Calculated properties

Q: What does r2SCAN give for Al4Ga2O9 in P-3c1?
A: The enthalpy of formation is -2.89 eV atom⁻¹.

Q: What does r2SCAN give for LiN in P4/mbm?
A: The enthalpy of formation is -0.38 eV atom⁻¹.

Task: estimate the r2SCAN result for Rh4SrY in F-43m.
Answer: enthalpy of formation -0.51 eV atom⁻¹

Q: What does r2SCAN give for GaGe2Sb in R3m?
A: The enthalpy of formation is -0.06 eV atom⁻¹.

Task: estimate the r2SCAN result for Ir2ScZn in Fm-3m.
Answer: enthalpy of formation -0.66 eV atom⁻¹

Task: estimate the r2SCAN result for CuSbSe2 in P3m1.
Answer: enthalpy of formation -0.20 eV atom⁻¹
Measurements on CuSbSe2 (Pnma) find a formation enthalpy of -98.4 kJ/mol, or -0.255 eV per atom (at 298 K, by electromotive force measurements).

Q: What does r2SCAN give for F6Hg2Pb in I4/mmm?
A: The enthalpy of formation is -1.93 eV atom⁻¹.

Q: What does PBE give for LiMg3Sr2 in P63/mmc?
A: The enthalpy of formation is -0.08 eV atom⁻¹.

Task: estimate the PBE result for AsMnPd in F-43m.
Answer: enthalpy of formation -0.17 eV atom⁻¹

Task: estimate the r2SCAN result for Ag8O3 in P-3m1.
Answer: enthalpy of formation -0.07 eV atom⁻¹

Task: estimate the r2SCAN result for F3Ni in R-3.
Answer: enthalpy of formation -1.95 eV atom⁻¹

Task: estimate the r2SCAN result for B4Rh4Tm in P42/nmc.
Answer: enthalpy of formation -0.65 eV atom⁻¹

Task: estimate the r2SCAN result for InMnRh2 in Fm-3m.
Answer: enthalpy of formation -0.53 eV atom⁻¹

Q: What does r²SCAN+rVV10 give for O3RhSc in R-3?
A: The enthalpy of formation is -2.36 eV atom⁻¹.

Task: estimate the r²SCAN+rVV10 result for PbTh in Fm-3m.
Answer: enthalpy of formation -0.46 eV atom⁻¹

Task: estimate the r²SCAN+rVV10 result for NaSb in Cmcm.
Answer: enthalpy of formation -0.39 eV atom⁻¹
Experiment gives NaSb (P21/c) a formation enthalpy of -64 kJ/mol (298 K, thermochemical tables).